Simulation summary

r²SCAN+U+rVV10 predicts that Li5Lu3V2O10 [P-1] has a largest atomic moment of 1.49 μB, a magnetisation of 0.00 T and a lead of parallel spins over the best other order of -28 meV per magnetic atom.
r²SCAN+rVV10 predicts that potassium magnesium carbonate [R-3m] has a bulk modulus of 70 GPa. In experiments on it, the bulk modulus is 57 GPa (single crystal, synchrotron single-crystal XRD in a diamond-anvil cell).
r²SCAN+rVV10 gives Nb9Se [P4/nmm] (no spin) a volume of 18.2 Å³ per atom.
r²SCAN+U gives Co3Fe9O16 [P-4m2] a net moment of 0.96 μB per atom.